Calculated properties

Task: estimate the HSEsol result for the (110) surface of SnCoGe (F-43m) (10.4 Å film).
Answer: computed energy gap 0.00 eV

Q: What does DFT-r2SCAN give for Ba2Au6AgZn (#12)?
A: The computed energy gap is 0.00 eV.

Task: estimate the DFT-r2SCAN result for the (010) surface of Pb5SSe3Te (Cm) (4.3 Å film).
Answer: computed energy gap 1.75 eV

Task: estimate the DFT-HSE06 result for a film with its surfaces parallel to the (101) planes of Sc2Sb (roughly 7 Å in thickness, outermost Sc sites occupied by Cu).
Answer: computed energy gap 0.00 eV

Q: What does DFT-HSE06 give for a (1 0 0) slab of BaMgBiF (#129) (13.9 Å thick film)?
A: The computed energy gap is 1.33 eV.
As measured, bulk BaMgBiF (LaOAgS-type (1111) tetragonal, P4/nmm) has a band gap of 0.9 eV (powder, diffuse reflectance).

Task: estimate the HSEsol result for the (11-20) surface of Ca2Cu2AsSb (P-6m2) (6.4 Å film).
Answer: computed energy gap 0.98 eV

Q: What does DFT-HSE06 give for BaCaRuAlO6 (#216) (remark: not the ground state)?
A: The computed energy gap is 1.83 eV.

Q: What does DFT-HSE06 give for a (1 1 0) slab of La2AlSi (#11) (10.0 Å thick film)?
A: The computed energy gap is 0.00 eV.

Q: What does DFT-HSE06 give for a film with its surfaces parallel to the (100) planes of TiCo2Al2 (with a thickness of about 11 Å)?
A: The computed energy gap is 0.00 eV.

Task: estimate the DFT-HSE06 result for a film with its surfaces parallel to the (110) planes of BaGa2Al4 (around 9 Å in thickness, indices relative to the ordered structure's axes).
Answer: computed energy gap 0.00 eV

Q: What does DFT-PBEsol give for the (100) surface of YbAu2Si2 (I4/mmm) (6.4 Å film)?
A: The computed energy gap is 0.00 eV.

Task: estimate the DFT-PBEsol result for a (11-20) slab of Co5Cu (#187) (4.9 Å thick film).
Answer: computed energy gap 0.00 eV

Task: estimate the HSEsol result for Zr4CN3 (#123).
Answer: computed energy gap 0.00 eV

Task: estimate the DFT-HSE06 result for the (10-10) surface of Ba6NiAu (P-31c) (13.3 Å film).
Answer: computed energy gap 0.00 eV

Q: What does evGW0@r²SCAN give for Y2STeSe (#8)?
A: The computed energy gap is 2.64 eV.

Task: estimate the v2-sregTM result for a (1 1 0) slab of MgZr2Rh (#99) (6.8 Å thick film).
Answer: computed energy gap 0.00 eV

Task: estimate the DFT (LDA) result for a (1 0 0) slab of Al3PAs2 (#36) (11.9 Å thick film).
Answer: computed energy gap 1.65 eV

Task: estimate the DFT-HSE06 result for a (1 1 0) slab of MgGa5 (#12) (11.0 Å thick film).
Answer: computed energy gap 0.00 eV

Q: What does DFT-r2SCAN give for Ba4CuAgO8 (#65)?
A: The computed energy gap is 0.00 eV.

Q: What does DFT (LDA) give for a free-standing 2D crystal of Pt3Se4Te2 (#8) (1-layer-thick film)?
A: The computed energy gap is 1.03 eV.

Q: What does HISS give for HfTaSi (#129)?
A: The computed energy gap is 0.00 eV.

Q: What does r²SCAN+SOC give for ZrNb2C2 (#71)?
A: The computed energy gap is 0.00 eV.

Q: What does DFT (LDA) give for ZrCoGa (#189)?
A: The computed energy gap is 0.00 eV.

Q: What does DFT-HSE06 give for a (1 0 0) slab of Y3Pt (#62) (10.5 Å thick film)?
A: The computed energy gap is 0.00 eV.

Task: estimate the DFT-HSE06 result for a (1 0 1) slab of SrB2C2 (#140) (8.9 Å thick film).
Answer: computed energy gap 1.09 eV

Q: What does PBEsol+DMFT give for a (10-10) slab of Ta2RuFe3 (#194) (8.2 Å thick film)?
A: The computed energy gap is 0.00 eV.

Task: estimate the DFT (LDA) result for a (0 1 0) slab of Sn5Se6 (#12) (18.4 Å thick film).
Answer: computed energy gap 0.00 eV

Q: What does DFT-HSE06 give for CsKNa2Mg4Bi4 (I4mm)?
A: The computed energy gap is 0.71 eV.

Task: estimate the HSE03 result for ordered ZrIn0.5Al0.5 (#47).
Answer: computed energy gap 0.00 eV

Q: What does DFT-HSE06 give for a (1 1 0) slab of La5Ag4Sn (#123) (10.5 Å thick film)?
A: The computed energy gap is 0.00 eV.

Task: estimate the LAK result for a (0 1 0) slab of MgBe2S3 (#9) (5.5 Å thick film).
Answer: computed energy gap 3.69 eV

Task: estimate the vdW-DF-cx result for a (1 0 0) slab of Ca3Ag2 (#127) (8.0 Å thick film).
Answer: computed energy gap 0.00 eV